Computed values

L12-ordered CoPd3
functional: SevenNet-l3i5 (machine-learned potential)
polycrystalline longitudinal sound velocity: 5.090 km s⁻¹
polycrystalline shear wave velocity: 2.512 km s⁻¹
θ_D from the mean sound velocity: 344.1 K

ordered Sn0.125Si0.875 (Pm, #6), biaxially strained by +1% in the (001) plane, cell otherwise fixed
functional: PET-OMat-S (machine-learned potential)
ΔE vs. the undeformed cell: 2.600 meV atom⁻¹
mean biaxial stress (tension positive): 1.856 GPa

titanium trichloride (P-31m, #162)
functional: rev-vdW-DF2
enthalpy of formation: -1.79 eV atom⁻¹
lab value: TiCl3 (phase not stated): formation enthalpy = -172.3 kcal/mol (298 K, reduction equilibria)

Fe3NiSi (P2_13, #198), +3.6% (001) biaxial strain
functional: PBEsol
near-Fermi-level density of states (DOS, window half-width ≈ 0.4 eV): 0.931 states/eV per atom
spin polarization P close to the Fermi level: -31.04 %
maximum atom-resolved spin moment: 2.249 Bohr magnetons
ΔE vs. the undeformed cell: 26.35 meV atom⁻¹
mean biaxial stress (tension positive): 10.21 GPa

InGa2AlO6 (Cm)
functional: PBEsol
reciprocal of the direction-averaged inverse hole effective mass: 2.733 m_0
modulus of rigidity (Hill average): 65.28 GPa
Young's modulus (Voigt–Reuss–Hill average): 172.0 GPa
Poisson's ratio (Hill): 0.317
polycrystalline longitudinal sound velocity: 6.564 km s⁻¹

Ga3O4 (Fd-3m, #227), uniaxial strain ε = +0.8% along [001]
functional: PBE
near-Fermi-level density of states (DOS, window half-width ≈ 0.4 eV): 0.205 states/eV per atom
ΔE vs. the undeformed cell: 0.268 meV atom⁻¹
stress along the uniaxial loading direction (positive for tension): 0.933 GPa

PtPdSe4 (P2/m, #10)
functional: PBE
remark: doubtful: it includes the strain energy of another functional's geometry
enthalpy of formation: -0.32 eV atom⁻¹

La5Mn3In2 (I213)
functional: PBE
magnetic moment: 0.72 Bohr magnetons per atom

Ca2ZrSnO6 (Pmm2, #25)
functional: WC
calculated smallest direct gap: 2.684 eV

Fe6SnGe2Si3 (P3m1, #156)
functional: PBE
near-Fermi-level density of states (DOS, window half-width ≈ 0.4 eV): 0.882 states/eV per atom
spin polarization P close to the Fermi level: -56.67 %
maximum atom-resolved spin moment: 1.251 Bohr magnetons

GaVC2 (P3m1, #156)
functional: PET-OMat-S (machine-learned potential)
softest optical mode frequency at q = 0 (negative if unstable): 56.90 cm⁻¹

HfTi2VO8 (Cmmm, #65), biaxially strained by +1.6% in the (010) plane, cell otherwise fixed
functional: LDA
remark: doubtful: the average over energy may be far from the value at the Fermi level itself, and can even change the other way
near-Fermi-level density of states (DOS, window half-width ≈ 0.4 eV): 0.296 states/eV per atom
spin polarization P close to the Fermi level: 76.97 %

InAl2P3 (P3m1, #156), P = 8 GPa
functional: PBE
unit-cell parameter a: 3.876 Å
c: 9.526 Å
crystal density: 3.506 g/cm^3
average nearest-neighbor distance ⟨d_NN⟩: 2.340 Å

fluorite-type CoSi2 (Fm-3m), +1% biaxial strain in the (001) plane
functional: PBEsol
near-Fermi-level density of states (DOS, window half-width ≈ 0.2 eV): 0.344 states/eV per atom
mean magnitude of the group velocity on the Fermi surface: 7.435 10⁵ m/s
ΔE vs. the undeformed cell: 1.835 meV atom⁻¹
mean biaxial stress (tension positive): 2.336 GPa

TiVO4 (I-4m2, #119), relaxed from F222
functional: SCAN
near-Fermi-level density of states (DOS, window half-width ≈ 0.2 eV): 0.552 states/eV per atom
spin polarization P close to the Fermi level: 99.99 %
maximum atom-resolved spin moment: 1.057 Bohr magnetons

SnSi4Ge5 (I-4m2), -1.5% biaxial strain in the (001) plane
functional: PET-OMAD-S (machine-learned potential)
volume: 22.2 Å³ per atom

rutile molybdenum dioxide (P4_2/mnm, #136), uniaxial strain ε = +3.6% along [001]
functional: r2SCAN
remark: doubtful
near-Fermi-level density of states (DOS, window half-width ≈ 0.2 eV): 0.183 states/eV per atom
spin polarization P close to the Fermi level: 100 %

ordered GaP0.25As0.25Sb0.5 (Pm, #6)
functional: SevenNet-l3i5 (machine-learned potential)
enthalpy of formation: -0.24 eV atom⁻¹

Mg7CuO8 (P2/m, #10)
functional: PBE
average Cu-site bond length (6 nearest neighbors): 2.166 Å

LaLuGa2S6 (P4/mmm, #123)
functional: PBE
near-Fermi-level density of states (DOS, window half-width ≈ 0.2 eV): 0.249 states/eV per atom

Hf3ZrN4 (Cmmm)
functional: PBE
enthalpy of formation: -1.76 eV atom⁻¹

β-germanium nitride (P6_3/m, #176), +3% (0001) biaxial strain
functional: PBEsol
ΔE vs. the undeformed cell: 27.40 meV atom⁻¹
mean biaxial stress (tension positive): 11.37 GPa

TiCo2Al2 (I4/mmm, #139), +1% (001) biaxial strain
functional: PET-OMat-S (machine-learned potential)
ΔE vs. the undeformed cell: 0.747 meV atom⁻¹
mean biaxial stress (tension positive): 0.904 GPa

rock-salt lanthanum arsenide (Fm-3m, #225)
functional: MACE-MPA-0 (machine-learned potential)
volume: 29.8 Å³ per atom
lab value: volume = 28.72 Å³/atom (diffraction)